How well do first-principles methods describe PbC12N4H10Cl2 (P-1)?

### Volume
| source | value | notes |
|---|---|---|
| lab | 12.64 Å³/atom | 100 K, diffraction |
| r²SCAN+rVV10 | 12.46 Å³/atom | calculated |